tetragonal Hf<sub>4</sub>NbFe<sub>5</sub> [P4/mmm], magnetic moments reversed on every other (110) plane by DFT (PBEsol) => net moment 0.00 μB per atom
cubic Ta<sub>6</sub>IrRh [Pm-3], constrained to the Mo<sub>6</sub>IrRh lattice by DFT (PBEsol) => density of states within about 0.2 eV of the Fermi level 0.526 states/eV per atom
δ-Pd<sub>2</sub>Al<sub>3</sub>, [0001]–[11-20] shear strain: +2.25% by DFT (r2SCAN) => density of states within about 0.2 eV of the Fermi level 0.213 states/eV per atom, energy relative to the unstrained cell 1.752 meV/atom, shear stress 1.580 GPa
orthorhombic NiAuSn<sub>8</sub> [C222] by DFT (LDA) (remark: doubtful: it includes the strain energy of another functional's geometry) => energy of formation -0.12 eV per atom
cubic LiTiIrSn [F-43m] by DFT (PBEsol) => hole mass (harmonic mean over directions) 0.810 m_e, shear modulus (Hill average) 73.67 GPa, Young's modulus (Hill average) 191.3 GPa, elastic constant C11 218.9 GPa, elastic constant C12 127.7 GPa
CsRbPdSi2 [P3m1] by DFT (LDA) => theoretical smallest direct gap 0.384 eV
tetragonal TaNiCo<sub>2</sub> [P4/mmm] by EAM (force field) (remark: without LO-TO splitting) => top optical phonon 288 cm⁻¹
trigonal SrRu<sub>2</sub>S<sub>6</sub> [P-31m] by AM05 => volume 18.5 Å³ per atom
triclinic LuSc<sub>5</sub>Se<sub>4</sub>O<sub>4</sub> [P-1] by MACE-MPA-0 (machine-learned potential) => energy of formation -2.40 eV per atom
trigonal Sr<sub>3</sub>Ta<sub>2</sub>TiO<sub>9</sub> [P-3m1] by SevenNet-l3i5 (machine-learned potential) => energy of formation -3.00 eV per atom
monoclinic La<sub>2</sub>Mo<sub>2</sub>Al<sub>2</sub>C [C2/m] by MACE-MPA-0 (machine-learned potential) => shear modulus (Hill average) 35.57 GPa, Young's modulus (Hill average) 94.27 GPa, Poisson's ratio (Hill average) 0.325, longitudinal speed of sound in a polycrystal 4.669 km/s, transverse speed of sound in a polycrystal 2.377 km/s, elastic Debye temperature 291.2 K
orthorhombic AlS [Pnnm] by DFT (PBEsol) => bulk modulus 30 GPa
tetragonal CdSnTe<sub>2</sub> [P4/mmm], constrained to the PbSnTe<sub>2</sub> lattice by DFT (LDA) => density of states within about 0.2 eV of the Fermi level 0.261 states/eV per atom, mean Fermi velocity 6.079 10⁵ m/s, shear modulus (Hill average) 20.73 GPa, Young's modulus (Hill average) 50.90 GPa, elastic constant C11 58.19 GPa, elastic constant C12 24.33 GPa
tetragonal CoRh<sub>2</sub>Pd<sub>2</sub> [I4/mmm], constrained to the CoPt<sub>2</sub>Pd<sub>2</sub> lattice by DFT (r2SCAN) => density of states within about 0.2 eV of the Fermi level 0.997 states/eV per atom, spin polarisation near the Fermi level -49.48 %, largest spin moment on one atom 2.234 μB
tetragonal SrHfO<sub>3</sub> [I4/mcm], 3 GPa by DD-r2SCANH => theoretical band gap 6.63 eV [observed: SrHfO3 (cubic perovskite, Pm-3m) at ambient pressure: band gap = 6.1 eV]
hexagonal HfPo [P6<sub>3</sub>/mmc] by r2SCAN+SOC (remark: doubtful) => mean Fermi velocity 3.681 10⁵ m/s
Cd2ZnSSe2 [Cmc21] by PET-MAD-S 1.6 (machine-learned potential) => energy of formation -0.83 eV per atom
CaF2-type PtAl<sub>2</sub> by LAK => density of states within about 0.2 eV of the Fermi level 0.377 states/eV per atom, mean Fermi velocity 10.43 10⁵ m/s
monoclinic In<sub>3</sub>Al<sub>3</sub>Se<sub>2</sub>Te<sub>4</sub> [Cm], under biaxial strain of -1% in the (001) plane by rev-vdW-DF2 => theoretical band gap 0.95 eV
3R-MoSe<sub>2</sub> [R3m] by PBEsol+DMFT => theoretical band gap 0.91 eV [observed: MoSe2 (R3m): optical gap = 1.54 eV (nanostructure, 1 layer, photoluminescence)]
tetragonal Mn<sub>4</sub>Si<sub>7</sub> [P-4c2], uniaxially strained by -0.8% along [001] by TM => hole mass (harmonic mean over directions) 1.930 m_e, energy relative to the unstrained cell 0.896 meV/atom, uniaxial stress, positive in tension -3.123 GPa
orthorhombic Li<sub>2</sub>MgBr<sub>4</sub> [Cmmm] by RS-DDH => theoretical band gap 6.85 eV
tetragonal Ta<sub>4</sub>CoW<sub>5</sub> [P4/mmm] by DFT (r2SCAN) => density 17.46 g/cm³, mean distance to the nearest neighbour 2.743 Å, lattice constant a 3.208 Å, lattice constant c 15.73 Å, mean distance from the Co site to its 8 nearest neighbours 2.660 Å
monoclinic KLiZnO<sub>2</sub> [C2/m] by PBEsol+D3 (remark: doubtful: it includes the strain energy of another functional's geometry) => energy of formation -1.83 eV per atom